{"compound": "beta-germanium nitride", "space_group": "P6₃/m", "system": "(0001) slab, thickness t = 6.2 Å", "method": "DFT-PBE", "theoretical band gap [eV]": 1.22}
{"compound": "CoCu2", "space_group": "P-3m1", "system": "(0001) surface, 6.3 Å film", "method": "revPBE", "theoretical band gap [eV]": 0.00}
{"compound": "α-germanium telluride", "space_group": "R3m", "system": "(11-20) slab, thickness t = 4.2 Å", "method": "DFT-PBEsol", "theoretical band gap [eV]": 0.52, "measured": "bulk GeTe (R3m): optical gap = 0.5 eV"}
{"compound": "ordered Ge₀.₇₅Si₀.₂₅", "space_group": "P3m1", "system": "(11-20) slab, film thickness: 12.0 Å, termination: H", "method": "DFT-HSE06", "theoretical band gap [eV]": 1.51}
{"compound": "ordered Al₀.₅Ga₀.₅InO₃", "space_group": "R3", "method": "r2SCANh", "theoretical band gap [eV]": 3.75}
{"compound": "anti-Ruddlesden–Popper Ca₄As₂O", "system": "(100) slab, thickness t = 11.2 Å", "method": "DFT-HSE06", "theoretical band gap [eV]": 0.34}
{"compound": "delta-cesium lead iodide", "space_group": "Pnma", "system": "(010) slab, thickness t = 9.5 Å", "method": "DFT-PBEsol", "theoretical band gap [eV]": 2.69}
{"compound": "pilsenite (Bi₄Te₃)", "system": "(11-20) slab, thickness t = 11.1 Å", "method": "HSEsol", "theoretical band gap [eV]": 0.00}
{"compound": "indium aluminum oxide (InAlO₃)", "space_group": "R3c", "system": "(11-20) slab, thickness t = 7.7 Å", "method": "PBEsol+D3", "theoretical band gap [eV]": 1.79}
{"compound": "AsNbS4", "space_group": "Cm", "system": "sheet, 1 layer", "method": "DFT (LDA)", "theoretical band gap [eV]": 0.00}
{"compound": "B20 RuGe", "space_group": "P213", "system": "(001) surface, 7.2 Å film", "method": "DFT-HSE06", "theoretical band gap [eV]": 0.00, "measured": "bulk RuGe (B20 cubic, P213): band gap = 0.15 eV (ceramic, electrical resistivity)"}
{"compound": "scandium gold silicide (ScAuSi)", "space_group": "P-6m2", "system": "(11-20) slab, thickness t = 6.3 Å", "method": "DFT-r2SCAN", "theoretical band gap [eV]": 0.00}